Task: estimate the r²SCAN result for ordered HgS₀.₂₅Se₀.₂₅Te₀.₅ in P3m1 (ε_[0001] = +0.8%, uniaxial).
Answer: volume 31.8 Å³/atom

Task: estimate the HSE06@PBE result for Sn2HfS6 in P-3m1 (-1% biaxial strain in the (0001) plane).
Answer: theoretical smallest direct gap 2.556 eV

Q: What does PBEsol give for willemite-II Si$_3$N$_4$ (biaxially strained by +2% in the (001) plane)?
A: The density is 3.402 g/cm³, the mean distance to the nearest neighbour is 1.756 Å, the shortest distance from Si to its first shell of neighbours is 1.756 Å, the longest distance from Si to its first shell of neighbours is 1.762 Å and the strain normal to the (001) plane is -2.125 %.
When unstrained Si3N4 (phase not stated) is measured, the density is 3.18 g/cm³ (ceramic, >99% pure).

Q: What does PBEsol give for TiSi$_4$C$_5$ in R3m (biaxially strained by -2% in the (0001) plane)?
A: The lattice constant a is 3.051 Å, the lattice constant c is 38.98 Å, the density is 3.491 g/cm³, the mean distance to the nearest neighbour is 1.879 Å, the shortest distance from C to its first shell of neighbours is 1.863 Å and the longest distance from C to its first shell of neighbours is 2.059 Å.

Q: What does PET-OMat-S (machine-learned potential) give for GdAgPb in P6$_3$/mmc?
A: The formation energy is -0.40 eV/atom.

Q: What does PBEsol give for Pb2TiHfO6 in P4/mmm?
A: The hole mass (harmonic mean over directions) is 0.424 m_e.

Task: estimate the WC result for IrCo$_3$ in P$\bar{6}$m2 (biaxially strained by -2% in the (0001) plane).
Answer: density of states within about 0.2 eV of the Fermi level 1.230 states/eV per atom, mean Fermi velocity 2.688 10⁵ m/s, spin polarisation near the Fermi level 0.54 % and largest spin moment on one atom 1.671 μB

Q: What does PBEsol give for Ba$_2$Fe$_2$OS$_2$F$_2$ in I4/mmm (-3.6% axial strain in the [001] direction)?
A: The lattice constant a is 4.080 Å, the lattice constant c is 18.41 Å, the density is 5.465 g/cm³, the mean distance to the nearest neighbour is 2.399 Å, the shortest distance from S to its first shell of neighbours is 2.570 Å and the longest distance from S to its first shell of neighbours is 2.570 Å.
Measurements on unstrained Ba2Fe2OS2F2 (I4/mmm) find a = 4.124, c = 19.088 Å.

Task: estimate the PET-OMat-S (machine-learned potential) result for LiLaTi2O6 in I-42m.
Answer: volume 11.5 Å³/atom

Q: What does PBEsol give for AgCuAl$_2$ in P$\bar{3}$m1 (remark: without LO-TO splitting)?
A: The highest zone-center phonon frequency is 276 cm-1.

Task: estimate the MACE-MPA-0+D3(BJ) (machine-learned potential) result for Y$_2$GaAlN$_4$ in Imma (Imma configuration, 46% heteroatomic pairs).
Answer: energy relative to the P2/m order -1.932 meV/atom

Q: What does r²SCAN give for Ba$_3$Nb$_2$CrO$_9$ in P$\bar{3}$m1?
A: The net magnetic moment is 0.13 μB/atom.

Q: What does PBE give for Sr$_3$As$_4$ in Fdd2?
A: The theoretical band gap is 0.65 eV.

Q: What does PBEsol give for LaB6 in Pm-3m (at 2.5 GPa)?
A: The density of states within about 0.2 eV of the Fermi level is 0.124 states/eV per atom.

Task: estimate the PBEsol result for GeSi$_2$ in P3m1 (+1% axial strain in the [0001] direction).
Answer: mean transverse strain -0.165 %

Task: estimate the PBE result for Hf3NbO8 in Amm2 (+0.75% biaxial strain in the (001) plane).
Answer: longest distance from O to its first shell of neighbours 2.091 Å and strain normal to the (001) plane -0.356 %

Q: What does PBEsol give for Si$_2$CO$_6$ in C222 (remark: doubtful)?
A: The hole mass (harmonic mean over directions) is 2.381 m_e.

Q: What does r²SCAN give for TaNbO$_5$ in C2/m (C2/m configuration, 0% heteroatomic pairs)?
A: The lattice constant a is 8.663 Å, the lattice constant b is 6.802 Å, the lattice constant c is 8.380 Å, the density is 4.829 g/cm³, the mean distance to the nearest neighbour is 1.860 Å and the β of the conventional cell is 99.70 °.

Task: estimate the HSEsol result for NaB in P6$_3$/mmc.
Answer: theoretical band gap 0.00 eV

Q: What does r²SCAN give for Th$_2$MnN$_3$ in C2/m?
A: The lattice constant a is 5.232 Å, the lattice constant b is 12.70 Å, the lattice constant c is 3.594 Å, the density is 10.72 g/cm³, the mean distance to the nearest neighbour is 2.137 Å and the β of the conventional cell is 133.3 °.
In experiments on Th2MnN3 (Immm), the density is 10.796 g/cm³ (from lattice constants).

Task: estimate the PET-OMAD-S+D3(BJ) (machine-learned potential) result for HfPtS$_2$Se$_2$ in Pm (remark: without LO-TO splitting).
Answer: highest zone-center phonon frequency 337 cm-1

Q: What does SevenNet-l3i5 (machine-learned potential) give for MgCu$_2$ in Fd$\bar{3}$m (at p = 20 GPa)?
A: The volume is 12.3 Å³/atom.
Experimentally, MgCu2 (Fd-3m) at ambient pressure has a volume of 14.42 Å³/atom (diffraction).

Task: estimate the MACE-MPA-0 (machine-learned potential) result for In2MnSnTe4 in I-42m (+0.8% biaxial strain in the (001) plane).
Answer: energy relative to the unstrained cell 0.305 meV/atom and mean in-plane stress, positive in tension 0.185 GPa

Q: What does PBE give for VZn$_2$Al in P4/mmm (biaxially strained by -1% in the (100) plane)?
A: The theoretical band gap is 0.00 eV.

Q: What does PBEsol give for SiGe in P6$_3$/mmc?
A: The formation energy is 0.28 eV/atom.

Q: What does PET-OMat-S (machine-learned potential) give for Al$_2$NP in P3m1?
A: The elastic constant C44 is 42.22 GPa, the Poisson's ratio (Hill average) is 0.301, the longitudinal speed of sound in a polycrystal is 7.930 km/s, the transverse speed of sound in a polycrystal is 4.233 km/s and the elastic Debye temperature is 568.1 K.

Q: What does PBEsol give for a sheet of Sb2Te3 (remark: doubtful)?
A: The theoretical smallest direct gap is 0.909 eV.

Task: estimate the GLLB-SC result for Sc$_2$Ge$_2$Te$_5$ in P$\bar{3}$m1.
Answer: mean electron effective mass 0.49 m_e

Task: estimate the RPBE result for PbGeSiN4 in I212121 (remark: doubtful).
Answer: hole mass (harmonic mean over directions) 2.524 m_e

Q: What does Tersoff (force field) give for Ge$_3$Si in C2/m?
A: The lowest optical phonon at the zone centre (negative if imaginary) is 113.8 cm⁻¹.

Q: What does PBE give for ScInN$_2$ in R$\bar{3}$m (at p = 4 GPa)?
A: The static dielectric constant is 43.8.

Task: estimate the PBE result for Pb$_2$ZrSnO$_6$ in R3m (biaxially strained by -0.8% in the (0001) plane).
Answer: hole mass (harmonic mean over directions) 0.827 m_e